K4PbO4 (P-1): calculated and measured properties

### Volume
| source | value | notes |
|---|---|---|
| PET-OMAD-S (machine-learned potential) | 20.71 Å³/atom | calculated |
| DFT (PBEsol) | 20.47 Å³/atom | calculated |
| r2SCAN+rVV10 | 20.58 Å³/atom | calculated |
| DFT (PBE) | 21.88 Å³/atom | calculated |
| AM05 | 21.06 Å³/atom | calculated |
| MACE-MPA-0 (machine-learned potential) | 22.02 Å³/atom | calculated |
| DFT (r2SCAN) | 20.82 Å³/atom | calculated |
| experiment | 20.79 Å³/atom | diffraction |